| compound | symmetry | system | experiment | method | remark | result |
|---|---|---|---|---|---|---|
| HfMnIrRh | F-43m | - | - | HSE | - | density of states within about 0.2 eV of the Fermi level 0.194 states/eV per atom; spin polarisation near the Fermi level 80.10 %; largest spin moment on one atom 4.314 μB |
| Mg<sub>6</sub>GaSn | P4/mmm, #123 | Sn-site Ge (Ge<sub>Sn</sub>), 1/8 substitution | - | r²SCAN | - | density of states within about 0.4 eV of the Fermi level 0.344 states/eV per atom |
| triclinic NbS<sub>3</sub> | - | Nb-site Bi (Bi<sub>Nb</sub>) (site 1 of 2), 1/8 substitution | undoped NbS3 (P-1): band gap = 1.0 eV (photoconduction edge) | OFR2 | - | theoretical widest gap near the Fermi level 0.551 eV; theoretical gap between filled and empty levels 0.551 eV |
| MoInO4 | P21/c | (001) surface, 3.6 Å film | - | TASK | - | net moment 0.2 μB/atom |
| WAlO<sub>4</sub> | C2/m, #12 | W-site Sc (Sc<sub>W</sub>), 1/6 substitution | - | LDA | doubtful: it includes the strain energy of another functional's geometry | substitution energy -2.3 eV |
| Au<sub>2</sub>Cu | Pnma, #62 | (010)-oriented surface, 4.0 Å thick | - | r²SCAN | doubtful | work function 5.1 eV |
| IrNi5 | Cm | (010) surface, 5.1 Å film | - | HSE | - | theoretical band gap 0.0 eV |
| RaFAt | P4/nmm, #129 | (100)-oriented surface, 9.6 Å thick | - | HSE | - | theoretical smallest direct gap 3.589 eV |
| VNi<sub>2</sub>Ga | Fm-3m, #225 | (110)-oriented surface, 4.0 Å thick | - | r²SCAN | - | mean distance to the nearest neighbour 2.344 Å; distance between the film's outermost nuclei 2.307 Å; shortest distance between two atoms 2.307 Å |
| RuRhAl2 | Fm-3m | (110) surface, 10.5 Å film | - | HSE | - | theoretical band gap 0.0 eV |
| Ag<sub>2</sub>HgSiSe<sub>2</sub>Te<sub>2</sub> | C2, #5 | - | - | HSE | - | theoretical widest gap near the Fermi level 0.875 eV; theoretical gap between filled and empty levels 0.875 eV |
| Ba<sub>4</sub>Ag<sub>2</sub>N | P2<sub>1</sub>/m, #11 | (010)-oriented surface, 7.7 Å thick | - | HSE | doubtful: the cells may differ in a second way, such as a distortion that only some of them made, so their differences needn't come from the stated change | density of states within about 0.2 eV of the Fermi level 0.615 states/eV per atom |